[hybrid DFT (HSE06)] YCuOTe [P4/nmm]: theoretical least direct gap = 2.67 eV, theoretical band gap with spin-orbit coupling = 1.91 eV
[hybrid DFT (HSE06)] tetragonal VO(AsO4) [P4/n]: theoretical least direct gap = 3.89 eV, theoretical band gap with spin-orbit coupling = 3.81 eV
[r2SCANh] cubic MgZn3Se4 [P-43m]: theoretical least direct gap = 2.72 eV, theoretical band gap with spin-orbit coupling = 2.60 eV, density = 4.72 g/cm³, energy above competing phases = 14 meV/atom
[hybrid DFT (HSE06)] MgMoN2 [P63/mmc]: theoretical least direct gap = 2.66 eV, theoretical band gap with spin-orbit coupling = 1.51 eV
[hybrid DFT (HSE06)] hexagonal Ba2PtSe [P63/mmc]: theoretical least direct gap = 1.47 eV, theoretical band gap with spin-orbit coupling = 1.37 eV
[DFT (r2SCAN)] hexagonal LiVO2 [P63/mmc]: theoretical least direct gap = 1.39 eV
[hybrid DFT (HSE06)] orthorhombic SrPdO3 [Pnma]: theoretical least direct gap = 2.71 eV
[r2SCAN+rVV10] orthorhombic Ca3SiO4(O2) [Pnma], spin polarisation off: theoretical least direct gap = 4.75 eV
[hybrid DFT (HSE06)] Ruddlesden-Popper Rb2CdCl4: theoretical least direct gap = 5.07 eV, theoretical band gap with spin-orbit coupling = 4.56 eV
[hybrid DFT (HSE06)] orthorhombic AgAlSeS [Pna21]: theoretical least direct gap = 2.89 eV, theoretical band gap with spin-orbit coupling = 2.86 eV
[hybrid DFT (HSE06)] monoclinic SnSi2O6 [C2/c]: theoretical least direct gap = 5.31 eV, theoretical band gap with spin-orbit coupling = 5.25 eV
[hybrid DFT (HSE06)] PbCu2GeS4 [P3121]: theoretical least direct gap = 2.57 eV, theoretical band gap with spin-orbit coupling = 1.32 eV, density = 5.26 g/cm³, energy above competing phases = 9 meV/atom [expt.: PbCu2GeS4 (P31): smallest direct gap 1.78 eV (powder, diffuse reflectance); PbCu2GeS4 (trigonal): band gap 1.55 eV]
[r2SCAN+U] rhombohedral WTeO6 [R-3]: theoretical least direct gap = 2.97 eV
[hybrid DFT (HSE06)] monoclinic Ca2HfTiO6 [P21/c]: theoretical least direct gap = 4.64 eV, theoretical band gap with spin-orbit coupling = 4.60 eV
[hybrid DFT (HSE06)] monoclinic MgSnO2(OH)2 [C2/m]: theoretical least direct gap = 5.09 eV
[hybrid DFT (HSE06)] rhombohedral BiFeO3 [R3c]: theoretical least direct gap = 3.48 eV
[hybrid DFT (HSE06)] monoclinic CsK(SH)(SeH) [P21/m]: theoretical least direct gap = 3.90 eV, theoretical band gap with spin-orbit coupling = 3.85 eV
[hybrid DFT (HSE06)] CaNbF6 [R-3m]: theoretical least direct gap = 2.36 eV
[r2SCANh] Al3BC [P63/mmc]: theoretical least direct gap = 2.45 eV, density = 2.87 g/cm³, energy above competing phases = 7 meV/atom
[hybrid DFT (HSE06)] β-Y2Si2O7 [C2/m]: theoretical least direct gap = 6.59 eV
[hybrid DFT (HSE06)] rhombohedral DyLuCu2O4 [R-3m] (remark: 4f levels left out): theoretical least direct gap = 4.05 eV
[hybrid DFT (HSE06)] monoclinic (CH4)(S8) [P2]: theoretical least direct gap = 3.05 eV
[r2SCAN+rVV10] tetragonal Cs6ICl5 [P4/mmm]: theoretical least direct gap = 4.29 eV
[hybrid DFT (HSE06)] Na2Li2Mg2Sn6B9N9Se16 [P-6m2]: theoretical least direct gap = 1.33 eV
[hybrid DFT (HSE06)] double perovskite Sr2InTaO6: theoretical least direct gap = 6.02 eV, density = 7.04 g/cm³, energy above competing phases = -40 meV/atom [expt.: band gap 3.84 eV (powder, diffuse reflectance)]
[hybrid DFT (HSE06)] tetragonal Cs5Cd4As2Te2I3 [P4/mmm]: theoretical least direct gap = 2.12 eV, theoretical band gap with spin-orbit coupling = 1.94 eV
[hybrid DFT (HSE06)] orthorhombic KAgCO3 [Ibca]: theoretical least direct gap = 3.81 eV, theoretical band gap with spin-orbit coupling = 3.79 eV
[hybrid DFT (HSE06)] rhombohedral Mo3S7Br4 [R-3m]: theoretical least direct gap = 2.94 eV
[hybrid DFT (HSE06)] monoclinic GdTiTaO6 [P21/c]: theoretical least direct gap = 5.25 eV
[hybrid DFT (HSE06)] hexagonal Cd(OH)2: theoretical least direct gap = 3.83 eV
[r2SCAN+rVV10] trigonal Cd2GeI4Cl2 [P-3m1]: theoretical least direct gap = 2.07 eV
[hybrid DFT (HSE06)] stillwellite-type SrBPO5: theoretical least direct gap = 7.43 eV